[r²SCAN+rVV10] cadmium beryllium sulfide CdBe6S7 in R3m, no. 160: calculated minimum direct band gap = 2.169 eV
[DFT (r2SCAN)] SnLa2TiO6 in P21/c: calculated minimum direct band gap = 1.262 eV
[sX-LDA] lead tetrachloride (PbCl4) in I-42m, no. 121, P = 3 GPa: calculated minimum direct band gap = 2.231 eV
[SCAN+rVV10] Ga3AlP2Sb2 in C2, no. 5, (100) in-plane biaxial strain of -1%: calculated minimum direct band gap = 1.315 eV
[PBEsol0] GeMg4SeTe4 in I4/mmm, no. 139, P = 4 GPa: calculated minimum direct band gap = 1.788 eV
[HISS] Zn4SeS2Te in I-4, no. 82, (100) in-plane biaxial strain of -1%: calculated minimum direct band gap = 2.995 eV
[r²SCAN+SOC] CsSrTlCl6 in P312: calculated minimum direct band gap = 3.091 eV
[PBE0] zinc-blende gallium antimonide in F-43m, no. 216, +2.25% shear, axes [110] and [001]: calculated minimum direct band gap = 1.272 eV; vs experiment: unstrained GaSb (zincblende, F-43m): band gap = 0.7 eV (300 K)
[hybrid DFT (HSE06)] Sc2YLi3S3Te3 in P31m, no. 157, (10-10) in-plane biaxial strain of -0.8%: calculated minimum direct band gap = 2.466 eV, E_strained − E_unstrained = 0.857 meV/atom, ⟨σ_∥⟩ (tension positive) = -0.701 GPa
[GW (G0W0@HSE06)] NaH2N in P21/m, no. 11: calculated minimum direct band gap = 5.240 eV
[LDA (VWN)] YInO3 in Pnma: calculated minimum direct band gap = 2.718 eV
[hybrid DFT (HSE06)] In2ZnSiP4 in I-42m, no. 121: calculated minimum direct band gap = 2.300 eV
[hybrid DFT (HSE06)] Pb2CdSn2S5 in R-3m: calculated minimum direct band gap = 0.677 eV
[HSE06+D3] stannane (SnH4) in I-43m, no. 217: calculated minimum direct band gap = 7.102 eV
[hybrid DFT (HSE06)] lithium metagermanate (Li2GeO3) in Cmc21, no. 36: calculated minimum direct band gap = 5.699 eV; vs experiment: optical gap = 6.0 eV
[hybrid DFT (HSE06)] Mg2Rb2PSb in P4mm, no. 99: calculated minimum direct band gap = 1.882 eV
[hybrid DFT (HSE06)] barium lead tungsten oxide BaPbWO6 in P312, no. 149: calculated minimum direct band gap = 2.794 eV, shear modulus (VRH average) = 28.95 GPa, modulus of elasticity (Hill average) = 77.62 GPa, elastic constant C11 = 177.0 GPa, elastic constant C12 = 108.3 GPa, elastic constant C13 = 43.11 GPa
[DFT-PBEsol] Sr4Zn2SbAsBi2 in Cm, no. 8 (remark: doubtful: the gap is so narrow that the bands may be crossed or inverted): calculated minimum direct band gap = 0.161 eV
[sX-LDA] pyrite-type platinum pernitride, ε_[001] = -1.5%, uniaxial: calculated minimum direct band gap = 2.014 eV
[PBEsol+U] SnHgCuNaSe4 in I-4, no. 82, (110) in-plane biaxial strain of -2.4% (remark: doubtful: the gap is so narrow that the bands may be crossed or inverted): calculated minimum direct band gap = 0.085 eV
[DFT (LDA)] Cd3MgSe2Te2 in Cmm2, no. 35: calculated minimum direct band gap = 0.738 eV
[HSE06+D3(BJ)] tetraarsenic pentasulfide (As4S5) in P21, no. 4, in the P4S5 lattice: calculated minimum direct band gap = 2.478 eV
[rSCAN] indium gallium aluminum nitride InGaAlN3 in P3m1, no. 156, P = 5 GPa: calculated minimum direct band gap = 1.304 eV
[LC-ωPBE] ScNbSe4 in C2/m: calculated minimum direct band gap = 5.601 eV